First-principles data

SrLaCrTcO6 (space group P21) by r2SCAN+U => net magnetization 0.0 μB per atom
W7Ge3 (space group P-3m1) by DFT-r2SCAN => mass per unit volume 13.46 g/cm³, energy above the lowest-energy combination of other phases 114 meV/atom, crystal binding energy relative to isolated atoms 6.63 eV per atom, N(EF) 0.36 per eV per atom
tetragonal Ni2GaAl3O8 (space group P4122) by DFT-r2SCAN => mean atomic volume 9 Å³ per atom
orthorhombic LaBiPdS5 (space group Pmc21) by r2SCAN+rVV10 => mean atomic volume 21 Å³ per atom
cubic Ti3MnFe4Co4Si4 (space group Fm-3m) by DFT-r2SCAN => maximum local magnetic moment 2.98 Bohr magnetons, μ_0M_s 0.45 T, absolute DOS spin polarization at EF 100 %, energetic preference for ferromagnetism over the lowest-lying alternative ordering 19 meV per magnetic atom
Rb2GeIr3O12 (space group R-3m) by DFT-r2SCAN => net magnetization 0.0 μB per atom
tetragonal NaBaAlTeO6 (space group P4/nmm) by DFT-r2SCAN => theoretical smallest direct band-gap energy Eg,dir 1.76 eV
tetragonal TiSi2N4 (space group P4122) by DFT-r2SCAN => net magnetization 0.0 μB per atom
orthorhombic GeIr2O5 (space group Pmc21) by DFT-r2SCAN => net magnetization 0.0 μB per atom
Li2CuO2 (space group Immm) by r2SCAN+U => maximum local magnetic moment 0.66 Bohr magnetons, μ_0M_s 0.00 T, energetic preference for ferromagnetism over the lowest-lying alternative ordering -3 meV per magnetic atom; vs measured: ordered moment = 0.96 μB (orthorhombic Immm, for Cu, powder neutron diffraction), saturation moment per atom = 0.198 μB (single crystal, in a saturating field, 1.45 K, pulsed-field magnetization to 60 T)
orthorhombic copper selenophosphate(100) surface (space group Pmn21) by DFT-r2SCAN (remark: may be polar) => E_surf 0.3 J/m^2
monoclinic GeWO5 (space group P21/c) by r2SCAN+rVV10 => mean atomic volume 10 Å³ per atom
rhombohedral NaFeO3 (space group R-3) by DFT-r2SCAN => mean atomic volume 11 Å³ per atom
tetragonal CrGa4Ge (space group I4/m) by DFT-r2SCAN => mean atomic volume 18 Å³ per atom
orthorhombic Mg3Zn2O5 (space group Cmcm) by DFT-r2SCAN => theoretical bandgap 2.9 eV
Y12Fe5Pb (space group Immm) by DFT-r2SCAN => mean atomic volume 26 Å³ per atom